{"compound": "vacancy-ordered double perovskite SnCs2Cl6", "space_group": "Fm-3m, No. 225", "method": "GGA-PBEsol", "average electron effective mass [m_e]": 0.54}
{"compound": "chalcopyrite-type CuPN2", "system": "-2.4% strain along the [001] axis, no transverse cell relaxation", "method": "r²SCAN", "average electron effective mass [m_e]": 0.40}
{"compound": "Pt2SnS3Se3", "space_group": "P3m1, No. 156", "system": "biaxially strained by -1.6% in the (0001) plane", "method": "HSE06+D3", "average electron effective mass [m_e]": 0.48}
{"compound": "Rb3CoH6", "space_group": "Fm-3m", "system": "+2.4% biaxial strain in the (111) plane", "method": "optB86b-vdW", "average electron effective mass [m_e]": 0.70}
{"compound": "Ba5N2SeS", "space_group": "Cm, No. 8", "system": "with the lattice vectors of Sr5N2SeS", "method": "HSE", "average electron effective mass [m_e]": 0.54}
{"compound": "SiC", "space_group": "P3m1, No. 156", "system": "shear strain of +0.75% between the [11-20] and [0001] directions", "method": "MVS", "remark": "doubtful", "average electron effective mass [m_e]": 0.35, "measured": "unstrained SiC (alpha, wurtzite, P63mc): electron mass 0.6 m_e (300 K)"}
{"compound": "ordered In0.5Ga0.5P", "space_group": "P3m1, No. 156", "system": "biaxially strained by +1.5% in the (0001) plane", "method": "HSE", "average electron effective mass [m_e]": 0.18, "measured": "In0.5Ga0.5P (alloy, F-43m): electron mass 0.092 m_e (film, optically detected cyclotron resonance)"}
{"compound": "PbSr5Se6", "space_group": "P-31m, No. 162", "method": "GGA-PBEsol", "remark": "doubtful", "average electron effective mass [m_e]": 0.81}
{"compound": "MgSnPb3Te5", "space_group": "R3m, No. 160", "system": "under uniaxial strain of -1% in the [11-20] direction", "method": "LDA", "average electron effective mass [m_e]": 0.18}
{"compound": "WZn3N4", "space_group": "I-42m, No. 121", "method": "r²SCAN", "average electron effective mass [m_e]": 0.67}
{"compound": "BaLaPSe", "space_group": "R3m", "method": "LAK", "average electron effective mass [m_e]": 0.42}
{"compound": "In2AlGa2P4As", "space_group": "Cm", "system": "+2.4% uniaxial strain along [100], other dimensions held", "method": "GGA-PBEsol", "average electron effective mass [m_e]": 0.08}
{"compound": "Cs2GeBr3Cl2I", "space_group": "Cm, No. 8", "method": "GGA-PBEsol", "average electron effective mass [m_e]": 0.33}
{"compound": "Ga2B2N3As", "space_group": "Imm2, No. 44", "method": "HLE16", "average electron effective mass [m_e]": 0.64}
{"compound": "Ti4Pb2O9F2", "space_group": "C2/m, No. 12", "method": "r²SCAN", "average electron effective mass [m_e]": 1.78}
{"compound": "HgSe", "space_group": "P3_221, No. 154", "method": "LDA", "average electron effective mass [m_e]": 0.85, "measured": "HgSe (zinc blende, F-43m): electron mass 0.03 m_e"}